Calculated properties

orthorhombic LaNaO₆Zr₂ [Imm2], +1% axial strain in the [010] direction by DFT-PBEsol → computed E_gap 3.79 eV
rhombohedral lanthanum orthotantalate [R3̄m] by DFT-PBE → ΔEf -3.06 eV atom⁻¹
monoclinic Ge₂SSe₃ [C2] by DFT-PBE → ΘD (elastic) 178.7 K
cubic CaO₄Rh₂ [Fd3̄m] by DFT-PBE → average electron effective mass 1.02 m₀
tetragonal HfNiRuSi₂ [I4̄m2] by rSCAN → average DOS within approximately ±0.2 eV of the Fermi level 0.420 states/eV per atom
cubic strontium difluoride [Fm3̄m], -2.25% biaxial strain parallel to (001) by DFT-PBEsol → lowest ω_opt(Γ) (< 0 if imaginary) 230.7 cm-1, average electronic part of the relative permittivity 2.303, orientationally averaged refractive index in the long-wavelength limit 1.518, birefringence (ne − no) 0.015 [experiment: unstrained SrF2 (Fm-3m): refractive index = 1.435 (at 750 nm); unstrained SrF2 (fluorite, Fm-3m): electronic permittivity = 2.07]
Sr2PbTiO6 [P4mm] by SevenNet-l3i5 (machine-learned potential) → elastic stiffness c44 33.28 GPa, Poisson's ratio νH in the Hill approximation 0.282, longitudinal sound speed in the polycrystalline material 4.081 km/s, polycrystalline transverse sound velocity 2.249 km/s, ΘD (elastic) 302.2 K
anatase titanium(IV) oxide [I4₁/amd], -3% biaxial strain parallel to (100) by SevenNet-l3i5 (machine-learned potential) → energy difference ΔE with respect to the unstrained lattice 19.73 meV/atom, mean in-plane stress σ∥ (positive = tensile) -9.715 GPa
hexagonal boron nitride [P6̄m2], pressurized to 0.5 GPa by GFN1-xTB (tight binding) → atomic volume 8.9 Å^3/atom [experiment: BN (F-43m) at ambient pressure: volume = 5.91 Å³/atom (diffraction)]
cubic Al₄CdO₈Zn [F4̄3m] by MACE-MPA-0 (machine-learned potential) → longitudinal sound speed in the polycrystalline material 7.589 km/s, polycrystalline transverse sound velocity 3.970 km/s, ΘD (elastic) 608.2 K
orthorhombic Pt₃Rh₆TaTi₂ [Pmm2] by PET-OMat-S (machine-learned potential) → bulk modulus B0 239 GPa
cubic GeTi₂ [Fd3̄m] by DFT (LDA) → average DOS within approximately ±0.4 eV of the Fermi level 0.991 states/eV per atom